Computed values

According to r²SCAN+D3(BJ), arsenic dioxide (AsO2) (Pmna) has a volume of 13.0 Å³ per atom. In experiments on AsO2 (Pnma), the volume is 13.63 Å³/atom (diffraction).

According to MACE-MPA-0 (machine-learned potential), BiMgRbCl6 (P312) has a lowest optical phonon at the zone centre (negative if imaginary) of 34.23 cm⁻¹.

According to r²SCAN+D3(BJ), SeO2 (Aea2) has an electron effective mass of 1.28 electron masses.

According to r2SCAN, AgCoY2O6 (R-3) (keeping the Y2CoCuO6 lattice) (remark: doubtful) has a magnetic moment of 0.20 μB per atom.